| crystal | space group | case | method | remark | result | experiment |
|---|---|---|---|---|---|---|
| Mn₂Ti₃AlS₈ | R3̄m | - | HSE06 hybrid DFT | - | max. atomic spin moment m_s 4.424 μB | - |
| Ba₂LaRuO₆ | P1̄ | - | PBEsol+SOC | - | max. atomic spin moment m_s 1.936 μB; maximum absolute m_orb over all atomic sites 0.030 μB | ordered moment 1.96 μB (powder, for Ru, neutron diffraction) |
| MnZnF₄ | C2/c | - | r²SCAN50 | - | max. atomic spin moment m_s 4.522 μB; energy relative to the P1̄ phase 47.24 meV per atom | - |
| NdOI | P4/nmm | - | rVV10+SOC | - | max. atomic spin moment m_s 2.862 μB; maximum absolute m_orb over all atomic sites 2.342 μB | - |
| CrTaF₆ | P4/mmm | P4/mmm ordering, 33% unlike pairs | mTASK | - | max. atomic spin moment m_s 3.570 μB | - |
| VZrS4 | I-4 | - | r2SCAN meta-GGA | - | max. atomic spin moment m_s 1.005 μB | - |
| Ba₄TiRuO₈ | Cmmm | - | HSE06 hybrid DFT | - | max. atomic spin moment m_s 1.477 μB | - |
| cubic perovskite CaMnO₃ | - | - | r²SCAN+rVV10 | not the ground state | max. atomic spin moment m_s 2.498 μB | CaMnO3 (perovskite, Pnma): ordered moment 2.7 μB (for Mn, 97% of Mn as Mn4+) |